Q: What does r²SCAN+rVV10 give for BaZnCl4 (Pnna)?
A: The phononic thermal conductivity κph parallel to the crystallographic a axis at 300 K from the BTE at the r2SCAN level is 0.74 W/mK, the κ_lat,b (300 K, BTE, r2SCAN) is 0.66 W/mK, the lattice contribution to the c-axis thermal conductivity at 300 K from Boltzmann transport theory at the r2SCAN level is 0.49 W/mK, the Λ50 at 300 K (phonon BTE, r2SCAN) is 9.6 nm, the isotropic average of the lattice thermal conductivity tensor at 300 K without isotopic disorder (phonon Boltzmann equation, r2SCAN meta-GGA) is 0.63 W/mK and the relative weight of four-phonon processes in the scattering of heat-conducting phonons at 300 K (r2SCAN Boltzmann transport) is 23.6 %.

Q: What does Boltzmann equation in r²SCAN give for orthorhombic Tl2TiO3 (thallium titanium oxide) (Pnma)?
A: The relative coherence contribution to the lattice thermal conductivity at 300 K (BTE, r2SCAN) is 24.00 %, the max-to-min anisotropy ratio of the phonon thermal conductivity at 300 K from r²SCAN BTE calculations is 1.83, the lattice thermal conductivity along the least conductive direction at 300 K (BTE, r2SCAN) is 0.82 W/mK, the mean fractional phonon linewidth at T = 300 K from r²SCAN Boltzmann transport calculations is 6.10 % and the average κL (r2SCAN, 300 K) is 1.04 W/mK.

Q: What does Boltzmann equation in r²SCAN+rVV10 give for Cu2CdSnTe3Se (Cm)?
A: The relative coherence contribution to the lattice thermal conductivity at 300 K (BTE, r2SCAN) is 2.02 %, the lattice thermal conductivity anisotropy κ_max/κ_min at 300 K (dispersion-corrected r2SCAN) is 1.19, the κ_lat along the lowest-conductivity axis (T = 300 K, r2SCAN+rVV10) is 3.89 W/mK, the r2SCAN+vdW average phonon linewidth-to-frequency ratio at 300 K is 2.4 % and the average κL at 300 K (BTE, r2SCAN) is 4.38 W/mK.

Task: estimate the Boltzmann equation in the hybrid HSE06, with O's mass set to 32 result for orthorhombic VO (vanadium oxide) (Pmmn) (temperature: 300, grain: 20, mass of: O, mass: 32.0).
Answer: mean relative phonon linewidth at 300 K (BTE, HSE06, one element's mass changed) 0.40 %, wave-like tunneling fraction of κL at 300 K from the HSE06 Boltzmann transport equation with one element's atomic mass altered 0.21 %, Γ_4ph/Γ_total of heat-carrying modes (300 K, BTE, HSE06, modified mass for one element) 11.5 % and phonon mean free path at 50% cumulative lattice thermal conductivity at 300 K (BTE, HSE06, one element's mass changed) 40.2 nm

Task: estimate the hybrid DFT (HSE06) result for 2H-WSe2 (P6_3/mmc).
Answer: theoretical Eg 1.5 eV
When it is measured, the band gap is 1.2 eV (indirect).

Task: estimate the DFT (r2SCAN) result for Li2Ti3NbN6 (C2/m).
Answer: E_f -1.5 eV/atom

Q: What does DFT (r2SCAN) give for orthorhombic intermetallic Y5HfIr6 (Cmmm)?
A: The net magnetic moment μ is 0.0 μB/atom.

Task: estimate the r²SCAN, with a whole hole result for NiSb2O6 (P42/mnm).
Answer: absorption cross-section at the first O K-edge peak with a full core hole 1.004 Mb, O K-edge first-peak energy with a full core hole 532.02 eV, position of the first maximum in the first derivative of the full-core-hole O K-edge XAS spectrum 531.4 eV and O K-edge XANES main peak position with a full core hole 540.7 eV

Task: estimate the DFT (r2SCAN) result for tetragonal intermetallic Ir2AuBe3 (P4/mmm).
Answer: G-modulus 99 GPa and Young modulus 256 GPa

Task: estimate the DFT (r2SCAN) result for Ti5In2Sn (I4/mmm).
Answer: calculated density 6.55 g/cm³, formation energy with respect to competing phases 8 meV/atom, cohesive energy Ec 4.23 eV/atom and DOS at the Fermi level 0.60 per eV per atom

Q: What does DFT (r2SCAN) give for monoclinic intermetallic MnCu5 (C2/m)?
A: The maximum atomic magnetic moment μ_max is 3.83 μ_B, the magnetization is 0.67 T, the magnitude of the spin polarization at the Fermi level is 23 % and the min(E_non-FM) − EFM is 27 meV per magnetic atom.

Task: estimate the r²SCAN+U result for monoclinic CoCu2SiO5 (C2/m).
Answer: maximum atomic magnetic moment μ_max 2.61 μ_B, magnetization 0.00 T and min(E_non-FM) − EFM -7 meV per magnetic atom

Q: What does r²SCAN+rVV10 give for tetragonal Ga2SnTe (gallium tin telluride) (I-42d)?
A: The lattice thermal conductivity along the most conductive direction at 300 K (BTE, r2SCAN) is 9.71 W/mK and the relative increase in κph at T = 300 K with all elements monoisotopic (r²SCAN including dispersion forces) is 1.76 %.

Task: estimate the r²SCAN with the coupling to phonons result for triclinic intermetallic Mg4In5Ga (P-1).
Answer: r2SCAN electronic specific heat coefficient γ, including any spin-orbit correction 13.76 mJ/(mol K²)

Q: What does r²SCAN+rVV10 give for the (111) face of cubic La3MgO (lanthanum magnesium oxide) (Pm-3m)?
A: The surface energy is 1.1 J m-2.

Task: estimate the r²SCAN+U result for CuNi3O4 (Cmmm).
Answer: fraction of the positive contribution to thermal expansion canceled by modes with negative Grüneisen parameters at 300 K (r2SCAN+U) 0.00 %, αV/3 (r2SCAN+U, full QHA, 300 K) 10.8 ppm/K and E·⟨αL⟩² (⟨αL⟩ from r²SCAN+U at T = 300 K) 25.2 J/(m³ K²)

Q: What does hybrid DFT (HSE06) give for KInTe2 (I4/mcm)?
A: The net magnetic moment μ is 0.0 μB/atom.

Q: What does r²SCAN+rVV10 give for monoclinic Ra5CrN5 (radium chromium nitride) (C2/m)?
A: The lattice thermal conductivity along the most conductive direction at 300 K (BTE, r2SCAN) is 2.79 W/mK.

Task: estimate the r²SCAN+U with independent particles and r²SCAN+U's gap, where absorption reaches 1 per μm result for SrV3O7 (Pmmn) (gap: own, wavelength: 589, thickness: 500) (remark: by direct transitions alone, 0.17 eV above the indirect gap).
Answer: absorption onset (α = 1 μm⁻¹) 2.35 eV

Q: What does an optimally tuned hybrid (PBE-based) give for defect chalcopyrite Ga2CdS4 (I-4)?
A: The tuned short-range Fock exchange fraction α is 29.2 % and the spatial spread of the Wannier orbital on which the hybrid functional is tuned is 2.51 Å².

Task: estimate the hybrid DFT (HSE06) result for Hf7TiO16 (P1).
Answer: theoretical Eg 4.8 eV

Task: estimate the r²SCAN+rVV10 result for monoclinic SbAsSe3 (P2_1/c).
Answer: V/N 28 Å³ per atom

Task: estimate the hybrid DFT (HSE06) result for monoclinic Ca2Ge3O8 (C2/m) (temperature: 300).
Answer: lattice thermal conductivity along the most conductive direction at 300 K from the Boltzmann transport equation with HSE06 9.84 W/mK, directionally averaged lattice thermal conductivity κL of the isotopically pure crystal at 300 K from the HSE06 phonon BTE 7.60 W/mK, Γ_4ph/Γ_total of heat-carrying modes (300 K, BTE, HSE06) 5.9 %, phonon MFP at 50% of cumulative κL at 300 K from the HSE06 Boltzmann transport equation 42.6 nm, BTE-calculated a-axis lattice thermal conductivity κL at T = 300 K at the HSE06 level 7.28 W/mK and κL along b at 300 K (BTE, HSE06) 6.19 W/mK

Task: estimate the r²SCAN+U result for CaV2O5 (Pmmn).
Answer: incompressibility 80 GPa

Task: estimate the r²SCAN+rVV10 result for monoclinic Sc4SiTe3 (P2/c).
Answer: hyperbolic bandwidth 0.00 eV, CIELAB chroma 5, CIE 1976 lightness (L*) 67, colour coordinate a* -1, b* 5 and minimum plasma energy over polarizations 2.30 eV

Task: estimate the DFT (r2SCAN) result for orthorhombic Y5AsS4 (Immm).
Answer: relative spread of the superconducting gap over the Fermi surface (r2SCAN, with any SOC correction) 68 %, λL (clean limit) 43 nm, ξ_clean (r²SCAN, incl. spin-orbit coupling correction, if any) 360 nm, λ × mean-squared phonon energy from r2SCAN (SOC correction included, if any) 196 meV² and logarithmic average phonon frequency ω_log in r2SCAN, including any spin-orbit correction 15.3 meV

Task: estimate the DFT (r2SCAN) result for tetragonal Hf2ZrSi2 (hafnium zirconium silicide) (P4/mbm) (remark: metallic, and in good metals electrons carry most of the heat).
Answer: Debye velocity vD 3.61 km s⁻¹, maximum speed of sound in any direction 5.78 km s⁻¹, lowest elastic wave velocity along any direction 2.74 km s⁻¹, polycrystalline acoustic impedance 50.5 MRayl and Cahill's glass limit of the phonon thermal conductivity at 300 K 0.87 W/mK

Q: What does Slack's formula on r²SCAN's elastic constants give for alpha-PbO2-type GeO2 (Pbcn)?
A: The lattice thermal conductivity estimated with the Slack equation at 300 K is 26.9 W/mK.
In experiments on GeO2 (P42/mnm), the thermal conductivity is 52.9 W/(m K) (film, 1100 nm, along c, 300 K, time-domain thermoreflectance).

Task: estimate the r²SCAN+rVV10, for the best-conducting or the mean polarisation result for orthorhombic HfTi2N2 (hafnium titanium nitride) (Immm) (remark: above a zero of ε1 at 1.23 eV that is too damped to count).
Answer: lowest plasmon excitation energy (polarization-averaged or polarized along the best-conducting direction) 15.15 eV

Task: estimate the DD-RSH-CAM with spin-orbit coupling result for tetragonal ordered Mg0.5Hg0.5Te (I-42d).
Answer: theoretical Eg 1.7 eV

Task: estimate the r²SCAN+rVV10 result for orthorhombic MgV2O5 (magnesium vanadium oxide) (Cmcm).
Answer: V/N 12 Å³ per atom

Task: estimate the Boltzmann equation in r²SCAN+rVV10 result for tetragonal BeSnP2 (beryllium tin phosphide) (I-42d).
Answer: relative coherence contribution to the lattice thermal conductivity at 300 K (BTE, r2SCAN) 0.37 %, max-to-min anisotropy ratio of the phonon thermal conductivity at 300 K from r²SCAN BTE calculations 1.12, lattice thermal conductivity along the least conductive direction at 300 K (BTE, r2SCAN) 32.57 W/mK, mean fractional phonon linewidth at T = 300 K from r²SCAN Boltzmann transport calculations 0.29 % and average κL at 300 K (BTE, r2SCAN) 35.14 W/mK